Simulation summary

formula	symmetry	case	functional	remark	result	experiment
β-GaLiO2	-	-	GGA-PBE	-	cell parameter a 5.459 angstrom; length of lattice vector b 6.433 angstrom; unit-cell edge length c 5.081 angstrom; crystal density 4.045 g cm⁻³; avg. NN distance r_NN 1.899 angstrom; minimum distance from Ga to any other atom 1.869 angstrom	a = 5.402, b = 6.372, c = 5.007 Å (orthorhombic wurtzite-like, 300 K, Pna21 setting, on the paper's own axes), density = 4.19 g/cm³ (orthorhombic, class 2mm)
HfMg4SiO8	C2/m	uniaxial [010] strain of +1%	GGA-PBE	-	total energy per atom referenced to zero strain 0.510 meV/atom; applied uniaxial stress (σ > 0 for tension) 1.655 GPa	-
Sn3ZrS8	-	nanosheet	LDA	-	ionization energy 6.79 eV	-
ordered Na0.5Li0.5TaS3	R32	P = 5 GPa	GGA-PBEsol	-	volume change -5.501 %	-
ordered WS0.25Se1.75	Pm	-	GFN1-xTB (tight binding)	-	calculated direct band gap 1.519 eV	-
tetradymite-type Sb2SeTe2	R-3m	+1.6% biaxial strain in the (0001) plane	GGA-PBE	-	calculated band-gap energy 0.00 eV	unstrained Sb2SeTe2 (R-3m): band gap = 0.34 eV (296 K, optical transmission)
TiSnTaS6	-	sheet, +3.6% biaxial strain in its plane	GGA-PBEsol	doubtful	work function 5.91 eV	-
Ta2O5	Pmmn	biaxially strained by +0.75% in the (100) plane	SevenNet-0+D3(BJ) (machine-learned potential)	doubtful	total energy per atom referenced to zero strain 1.725 meV/atom; average in-plane stress (σ_xx + σ_yy)/2 (tensile > 0) 2.493 GPa	-
BiCa2Cl	P3m1	-	HSE06@PBE	-	calculated direct band gap 1.475 eV	-
ZrSi2	Cmcm	biaxially strained by +2.4% in the (001) plane	PET-OMAD-S (machine-learned potential)	-	total energy per atom referenced to zero strain 12.31 meV/atom; average in-plane stress (σ_xx + σ_yy)/2 (tensile > 0) 4.912 GPa	-
K2NaAlAs2	Ibam	-	PBE+D3	-	calculated direct band gap 1.470 eV	-
MoTaS2Se2	-	nanosheet	GGA-PBE	-	near-Fermi-level density of states (DOS, window half-width ≈ 0.2 eV) 0.508 states/eV per atom	-
CoMoSi	F-43m	-	LDA	doubtful: the smearing may have much effect on the result	near-Fermi-level density of states (DOS, window half-width ≈ 0.2 eV) 1.544 states/eV per atom; maximum local spin moment 0.000 μB	-
ordered In0.75Ga0.25Se	-	nanosheet, uniaxial strain of +2.4% in the sheet plane, transverse to the shortest primitive vector	GGA-PBE	-	total energy per atom referenced to zero strain 2.717 meV/atom; uniaxial stress as force per unit width (positive for tension) 1.169 N/m	-
CuGaPCl	R3m	+4.5% uniaxial strain along [0001]	GGA-PBEsol	-	total energy per atom referenced to zero strain 10.90 meV/atom; applied uniaxial stress (σ > 0 for tension) 3.950 GPa	-
ordered Mg0.5Zn0.5O	P3m1	-	GGA-PBE	-	Hill-averaged shear modulus G_H 44.49 GPa; E_VRH 118.9 GPa; C11 188.9 GPa; C12 99.95 GPa; C13 86.64 GPa	-
MnCuSSe	-	sheet	r²SCAN	not the ground state	near-Fermi-level density of states (DOS, window half-width ≈ 0.2 eV) 0.515 states/eV per atom; spin polarisation of the electronic states near the Fermi level 100 %; maximum local spin moment 3.661 μB	-
Al2Hg2Li	P4/nmm	-	SevenNet-l3i5 (machine-learned potential)	-	atomic volume 21.7 Å^3/atom	-
Al3As2Sb	Pm	-	GGA-PBE	-	formation energy from the elements -0.36 eV/atom	-
cubic TiBaO3	-	relaxed from Pm-3m	r2SCAN+rVV10	-	formation energy from the elements -3.53 eV/atom	TiBaO3 (P4mm): formation enthalpy = -1660 kJ/mol (298 K, Barin's thermochemical tables)
ordered Co2Hf0.5Zr0.5Si2	P4/mmm	uniaxial strain ∥ [110]: +3.6%, transverse dimensions constant	r2SCAN+rVV10	-	near-Fermi-level density of states (DOS, window half-width ≈ 0.2 eV) 0.550 states/eV per atom	-
HgBr2	-	sheet	GGA-PBEsol	-	ionization energy 6.95 eV	-
HfTaC2	P-6m2	-	PET-OMAD-S (machine-learned potential)	-	lowest optical-branch frequency at the BZ center (negative for an imaginary mode) 145.2 cm^-1	-
HfCs2PCl	P-6m2	-	PET-OMat-S (machine-learned potential)	-	formation energy from the elements -0.80 eV/atom	-
ordered Ga0.75Al0.25P	Amm2	biaxially strained by +1% in the (001) plane	PBE0@PBE	-	calculated band-gap energy 2.89 eV	-
Mg3Se2Te	P3m1	-	HSE	-	calculated band-gap energy 2.56 eV	-
ordered Cd0.5Zn0.5S0.5Se0.5	P3m1	-	r²SCAN	-	directionally averaged hole effective mass (harmonic mean) 0.389 mₑ	-
SnZnO2	P4mm	-	PBE+D3(BJ)	doubtful	m_e* 0.32 mₑ	-
WSTe	R3m	-	r²SCAN	-	calculated band-gap energy 0.62 eV	-
MnAu	Pm-3m	keeping the NiMn lattice	MACE-MPA-0 (machine-learned potential)	-	C11 375.9 GPa; C12 382.1 GPa; C44 213.2 GPa	-
ZrO2	Pnma	-	r²SCAN	doubtful: it includes the strain energy of another functional's geometry	relative energy E_rel (reference: C2/m structure) 130.2 meV/atom	-
ordered Hf0.5Ti0.5O2	P-4m2	P = 3 GPa	LDA	-	atomic volume 9.8 Å^3/atom	-